## ScInN2, (11-20) film, about 7 Å thick, with Ga for the outermost Sc
PBEsol results
mean nearest-neighbour distance: 1.970 Å
thickness t measured between outermost atomic centres: 5.309 Å
separation between a replacement atom and the closest atom in the rest of the thin film: 1.848 Å

## Sn4S7Se (Pm, monoclinic), neutral S vacancy defect (Vac(S)) (site 6 of 7), pure-element reservoirs, 24-atom supercell
PBE+D3 results
formation energy E_f: 1.57 eV

## WNb (010) (Cmme, orthorhombic), film thickness 9.1 Å
PBE results
WF: 4.78 eV

## Ba2Mg4PbSb3 (P-4m2)
PET-OMat-S (machine-learned potential) results
ΔHf: -0.55 eV per atom

## monoclinic indium digermanate
PBEsol+D3(BJ) results
atomic volume: 13.0 Å3/atom
measured: volume = 12.54 Å³/atom (diffraction)

## NbRu3Al2 (Cmmm)
PBE results
remark: doubtful: it includes the strain energy of another functional's geometry
ΔHf: -0.61 eV per atom

## Nb2CSn MAX phase (P6_3/mmc, hexagonal), B at the C position (B(C)), substituted fraction x = 1/8
MACE-MPA-0 (machine-learned potential) results
substitutional energy: -0.03 eV

## GeSiO4 (Cmmm, orthorhombic), F at the O position (F(O)) (next to 2 Ge and 1 Si), substituted fraction x = 1/16
PBE results
substitutional energy: 1.96 eV

## Zr2CN (R-3m, rhombohedral), S at the N position (S(N)), substituted fraction x = 1/7
LDA results
density of states within about 0.4 eV of the Fermi energy: 0.263 states/eV per atom

## Nb3TiN4 (P-6m2)
r²SCAN results
density of states within about 0.4 eV of the Fermi energy: 0.340 states/eV per atom

## MoW2GeSi5 (010) (Fmm2, orthorhombic), film thickness 6.8 Å
PBE results
WF: 4.31 eV

## CuAl (001) (C2/m, monoclinic), film thickness 13.0 Å
r²SCAN results
remark: doubtful: it includes the strain energy of another functional's geometry
specific surface energy: 1.11 J/m²

## Ge2BiSbTe5 (010) (Cm, monoclinic), film thickness 9.1 Å
r²SCAN results
specific surface energy: 0.20 J/m²

## Co2YGe2 (I4/mmm, tetragonal), neutral Co-on-Ge antisite defect (Co(Ge)), 25-site supercell
PBEsol results
average outward movement of the atoms coordinating the defect site: -0.090 Å
maximum host-atom displacement: 0.096 Å

## WNbGeSi3 (010) (Amm2, orthorhombic), film thickness 6.9 Å
PBEsol results
theoretical energy gap: 0.00 eV

## Cd2SeTe (P3m1)
PBEsol results
lattice parameter along the a axis: 4.450 Å
c-axis length: 7.284 Å

## VMoS4 (Pmma, orthorhombic), isolated sheet, number of layers: 1
LDA results
density of states within about 0.2 eV of the Fermi energy: 0.500 states/eV per atom

## NbS2 (niobium(IV) sulfide) (R-3m, rhombohedral)
PBE+D3(BJ) results
density of states within about 0.2 eV of the Fermi energy: 0.562 states/eV per atom
mean Fermi velocity ⟨vF⟩: 4.598 10⁵ m/s

## Al2CuAg2 (Immm, orthorhombic), neutral Cu vacancy defect (Vac(Cu)), 35-site supercell
PBE results
average outward movement of the atoms coordinating the defect site: 0.000 Å
maximum host-atom displacement: 0.080 Å

## Bi2Sn3 (0001) (P-3m1, trigonal), film thickness 21.0 Å
PBEsol results
remark: doubtful: it includes the strain energy of another functional's geometry
specific surface energy: 0.13 J/m²

## HfSSe (P3m1, trigonal), isolated sheet, 3L
SevenNet-0+D3(BJ) (machine-learned potential) results
energy of cleavage: 0.46 J/m²

## B2 CoFe
r²SCAN results
remark: doubtful
density of states within about 0.4 eV of the Fermi energy: 0.385 states/eV per atom
spin polarisation near the Fermi level: -33.89 %

## GeSi3O8 (C2), Al substituting for Si (site 2 of 2), 1 in 6
PET-OMat-S (machine-learned potential) results
substitutional energy: 2.30 eV

## NbVC2 (R-3m, rhombohedral), neutral vanadium-on-Nb antisite defect, 28-site supercell
PBE results
density of states within about 0.4 eV of the Fermi energy: 0.489 states/eV per atom

## hexagonal niobium disilicide (0001), film thickness 8.8 Å
PBEsol results
density of states within about 0.2 eV of the Fermi energy: 0.766 states/eV per atom

## PbSnMg4P4 (I-42m, tetragonal)
PBE results
atomic volume: 21.9 Å3/atom

## Ti3CN2 (Immm, orthorhombic), neutral Ti vacancy defect (Vac(Ti)) (site 1 of 2), pure-element reservoirs, 30-atom supercell
PBEsol results
formation energy E_f: 5.25 eV

## ZnO (zinc monoxide) (F-43m, cubic), (110) surface plane, film thickness 11.3 Å
PBEsol results
VBM depth below vacuum: 6.02 eV
measured: ZnO (P63mc): ionisation energy = 7.47 eV

## WMoPb2O8 (I-4, tetragonal)
PBE results
CBM effective mass: 1.17 m₀

## Hg2CdMg2S2Te3 (010) (Cm, monoclinic), film thickness 8.7 Å
LDA results
VBM depth below vacuum: 5.78 eV

## NbTaN2 (100) (Imm2, orthorhombic), film thickness 8.9 Å
rev-vdW-DF2 results
remark: doubtful: it includes the strain energy of another functional's geometry
specific surface energy: 3.39 J/m²

## Be2MgAs2 (11-20) (P-3m1, trigonal), film thickness 7.5 Å
PBEsol results
specific surface energy: 0.81 J/m²